{"compound": "monoclinic SnHgCu₂STe₃", "space_group": "Cm", "system": "at p = 4.5 GPa", "method": "HSEsol", "remark": "doubtful", "computed direct gap Eg,dir [eV]": 0.626}
{"compound": "rhombohedral Sc₂S₃", "space_group": "R3̄", "experiment": "Sc2S3 (Fddd): band gap = 2.8 eV", "method": "LDA", "computed direct gap Eg,dir [eV]": 1.585}
{"compound": "PtTeSe", "space_group": "P3m1", "method": "HISS", "remark": "doubtful: it relaxed to a cell whose proportions differ from the given one's by over 8%", "computed direct gap Eg,dir [eV]": 1.328}
{"compound": "Mg2SiO4", "space_group": "Fd-3m", "system": "-2.4% biaxial strain in the (001) plane", "experiment": "unstrained Mg2SiO4 (forsterite, Pnma): optical gap = 7.5 eV (single crystal, onset of absorption, possibly excitonic, band gap may be higher, optical transmission)", "method": "PBEsol", "computed direct gap Eg,dir [eV]": 5.172}
{"compound": "β-BeO", "system": "+2.4% (001) biaxial strain", "experiment": "unstrained BeO (P63mc): band gap = 10.59 eV (ground-state structure, not zinc-blende)", "method": "DD-PBE0", "computed direct gap Eg,dir [eV]": 10.31}
{"compound": "InAlB2N4", "space_group": "Pm", "method": "optB88-vdW", "computed direct gap Eg,dir [eV]": 2.241}
{"compound": "trigonal YKS₂", "space_group": "P3̄m1", "system": "at the lattice parameters of KBiS₂", "method": "r2SCAN", "computed direct gap Eg,dir [eV]": 3.566}
{"compound": "orthorhombic AgLaPbSeTe₂", "space_group": "Cmcm", "method": "CAM-B3LYP", "computed direct gap Eg,dir [eV]": 4.421}
{"compound": "pyrochlore Sc2Si2O7", "space_group": "Fd-3m", "system": "-3% biaxial strain in the (111) plane", "method": "HSE06", "computed direct gap Eg,dir [eV]": 5.758}
{"compound": "monoclinic CaCdBa₂Se₄", "space_group": "P2/m", "method": "HSE06", "computed direct gap Eg,dir [eV]": 2.287}
{"compound": "hexagonal GaBNAs", "space_group": "P6̄m2", "system": "-2% (0001) biaxial strain", "method": "LC-ωPBE", "computed direct gap Eg,dir [eV]": 4.257}
{"compound": "monoclinic Al₂GaInP₄", "space_group": "Cm", "system": "biaxially strained by -4.5% in the (001) plane, cell otherwise fixed", "method": "HSE06", "computed direct gap Eg,dir [eV]": 2.375}
{"compound": "monoclinic HgCdMgTe₃", "space_group": "Cm", "method": "r2SCAN-L", "computed direct gap Eg,dir [eV]": 1.012}
{"compound": "trigonal Al₂YSc₃N₆", "space_group": "P3̄m1", "method": "HSE06", "computed direct gap Eg,dir [eV]": 2.166}
{"compound": "Ca4TeSe3", "space_group": "R-3m", "system": "on the lattice of Sr4TeSe3", "method": "r2SCAN+D3(BJ)-ATM+SOC", "computed direct gap Eg,dir [eV]": 2.457}
{"compound": "Ca3PbS4", "space_group": "P4/mmm", "system": "at 2 GPa", "method": "DD-RSH-CAM", "computed direct gap Eg,dir [eV]": 1.792}
{"compound": "Bi4As2TeSe3", "space_group": "Cm", "method": "HISS", "computed direct gap Eg,dir [eV]": 0.622, "hole conductivity effective mass (directional harmonic mean) [m0]": 0.468}
{"compound": "rhombohedral Al₃Ga₄InSb₈", "space_group": "R3m", "method": "HSE06", "computed direct gap Eg,dir [eV]": 0.761, "hole conductivity effective mass (directional harmonic mean) [m0]": 0.169}
{"compound": "rhombohedral SnAg₂GeBr₆", "space_group": "R3", "system": "-4.5% [0001] uniaxial strain, lateral dimensions fixed", "method": "HSE06", "computed direct gap Eg,dir [eV]": 3.509, "elastic strain energy [meV/atom]": 2.597, "uniaxial stress (+ tensile, − compressive) [GPa]": -0.563}
{"compound": "monoclinic PbZr₂GeS₆Se₂", "space_group": "Cm", "system": "biaxially strained by +1% in the (100) plane, cell otherwise fixed", "method": "HSE06+D3(BJ)", "computed direct gap Eg,dir [eV]": 1.381}
{"compound": "low cristobalite (SiO₂)", "experiment": "SiO2 (P42/mnm): optical gap = 8.75 eV (single crystal, 290 K, optical absorption threshold)", "method": "evGW0@PBEsol", "computed direct gap Eg,dir [eV]": 9.020}
{"compound": "tetragonal Cu₂AuPS₄", "space_group": "I4̄2m", "method": "GW (G₀W₀@PBE)", "computed direct gap Eg,dir [eV]": 1.536}
{"compound": "tetragonal CdSb₂", "space_group": "I4₁22", "system": "-0.75% (110) biaxial strain", "method": "r2SCAN", "computed direct gap Eg,dir [eV]": 0.490}
{"compound": "rhombohedral Au₈SF₆", "space_group": "R3̄", "method": "HSE06", "computed direct gap Eg,dir [eV]": 1.637}
{"compound": "1:2 ordered perovskite Ta₂CaBa₃O₉", "method": "r2SCAN+SOC", "computed direct gap Eg,dir [eV]": 3.920}
{"compound": "triclinic Zn₂Ag₄Si₂Se₃S₅", "space_group": "P1", "system": "+4.5% [100] uniaxial strain, lateral dimensions fixed", "method": "HSE06", "computed direct gap Eg,dir [eV]": 2.431}
{"compound": "Mg4HgS2Se3", "space_group": "R3m", "system": "+3.6% shear strain between [11-20] and [0001]", "method": "optB88-vdW", "computed direct gap Eg,dir [eV]": 0.787}
{"compound": "Na2LaScSeS3", "space_group": "Pm", "system": "+2% biaxial strain in the (010) plane, other dimensions held", "method": "PBEsol", "computed direct gap Eg,dir [eV]": 1.873}
{"compound": "rhombohedral ZnLi₄N₂", "space_group": "R3̄m", "method": "r2SCAN+D3(BJ)", "computed direct gap Eg,dir [eV]": 2.422}
{"compound": "orthorhombic TiZn₂Se₂S₂", "space_group": "Fmm2", "method": "HISS", "computed direct gap Eg,dir [eV]": 2.854, "hole conductivity effective mass (directional harmonic mean) [m0]": 0.664}
{"compound": "AgAlS2", "space_group": "P-4m2", "system": "on the lattice of AgAlSe2", "experiment": "unstrained AgAlS2 (chalcopyrite, I-42d): band gap = 3.13 eV", "method": "AM05", "computed direct gap Eg,dir [eV]": 1.120}
{"compound": "L-Mg₂NF", "system": "at p = 10 GPa", "method": "DSH", "computed direct gap Eg,dir [eV]": 5.148}